Measurements on GeO2 (rutile, P42/mnm) find a band gap of 4.68 eV and a density of 6.2777 g/cm³ (298 K, X-ray density). When GeO2 (I-4m2) is calculated with DFT-HSE06, the calculated smallest direct gap is 5.78 eV, the crystal density is 3.29 g/cc and the ΔE vs. competing phases is 20 meV atom⁻¹.
When TlHgBr$_3$ (Pnma, no. 62) is calculated with DFT-HSE06, the calculated smallest direct gap is 2.02 eV.
We ran r2SCAN+rVV10 on ordered K$_{1.5}$Na$_{1.5}$TlBr$_4$ (R-3m, no. 166) and found that its calculated smallest direct gap is 2.87 eV.
When ZrTe$_2$I$_2$ (Cm, no. 8) is calculated with r2SCAN+D4, the calculated smallest direct gap is 1.12 eV.
When TlBa2SbO6 (C2/m) is calculated with DFT-r2SCAN, the calculated smallest direct gap is 0.84 eV.
When LiBiSe$_2$ (P3m1, no. 156) is calculated with HSEsol, the calculated smallest direct gap is 1.97 eV, the calculated band gap including spin-orbit coupling is 1.12 eV, the crystal density is 6.05 g/cc and the ΔE vs. competing phases is 19 meV atom⁻¹.
We ran DFT-PBE on TlAg$_5$S$_3$ (P6$_3$/mcm, no. 193) and found that its calculated smallest direct gap is 0.54 eV.
Measurements on BaF2 (Fm-3m) find a smallest direct gap of 11.0 eV (far-UV reflectance) and a density of 4.89 g/cm³ (printed as specific gravity). When Ni2In-type barium fluoride is calculated with PBE0, the calculated smallest direct gap is 8.99 eV, the crystal density is 5.66 g/cc and the ΔE vs. competing phases is 134 meV atom⁻¹.
When CsCN (R3m) is calculated with DFT-r2SCAN, the calculated smallest direct gap is 5.99 eV.
When wurtzite GeSi (P63mc) is calculated with DFT-HSE06, the calculated smallest direct gap is 1.10 eV.
When ScZn$_3$P$_3$ (P6$_3$/mmc, no. 194) is calculated with DFT-HSE06, the calculated smallest direct gap is 1.44 eV, the crystal density is 4.27 g/cc and the ΔE vs. competing phases is 30 meV atom⁻¹.
Measurements on Cu3NbSe4 (P-43m) find a smallest direct gap of 2.45 eV (powder, optical absorption). When sulvanite Cu3NbSe4 (P-43m) is calculated with DFT-HSE06, the calculated smallest direct gap is 2.79 eV, the crystal density is 5.27 g/cc and the ΔE vs. competing phases is -131 meV atom⁻¹.
We ran r2SCAN+D4 on AsN$_3$S$_{12}$Cl$_4$ (Cm, no. 8) and found that its calculated smallest direct gap is 1.65 eV.
When Cs2SnBiAs (Ima2) is calculated with DFT-r2SCAN, the calculated smallest direct gap is 1.12 eV.
We ran DFT-HSE06 on (P$_4$N$_4$Br$_8$)(Br$_2$)$_2$ (P-1, no. 2) and found that its calculated smallest direct gap is 3.50 eV.
When Ag$_2$SnSe$_3$ (Cc, no. 9) is calculated with DFT-HSE06, the calculated smallest direct gap is 1.26 eV.
We ran r2SCAN+rVV10 on ReN$_2$Cl$_3$ (Cm, no. 8) and found that its calculated smallest direct gap is 1.38 eV.
We ran DFT-r2SCAN on RbGaH$_2$ (Pnma, no. 62) and found that its calculated smallest direct gap is 1.86 eV.
We ran DFT-HSE06 on CeSnSe$_4$ (Imm2, no. 44) and found that its calculated smallest direct gap is 1.48 eV.
We ran r2SCAN+U on Cs$_2$CeInI$_6$ (Fm-3m, no. 225) and found that its calculated smallest direct gap is 1.72 eV.
We ran r2SCAN+U on FeTiOsO$_6$ (P312, no. 149) and found that its calculated smallest direct gap is 1.32 eV.
We ran DFT-r2SCAN on ZrCuSiAs-type SrFeAsF and found that its calculated smallest direct gap is 0.61 eV.
Measurements on LaGaO3 (Pnma) find a band gap of 4.4 eV. When LaGaO3 (I4/mcm) is calculated with DFT-HSE06, the calculated smallest direct gap is 5.05 eV.
When hexagonal sodium phosphide is calculated with DFT-HSE06, the calculated smallest direct gap is 1.13 eV.